How well do first-principles methods describe perovskite SmRhO3?

Volume. In the lab it is 11.81 Å³/atom (294 K, diffraction). Calculations give 11.86 Å³/atom with r2SCAN meta-GGA, 12.04 Å³/atom with MACE-MPA-0+D3(BJ) (machine-learned potential), 12.13 Å³/atom with DFT (PBE), 11.64 Å³/atom with DFT (PBEsol) and 12.28 Å³/atom with MACE-MPA-0 (machine-learned potential).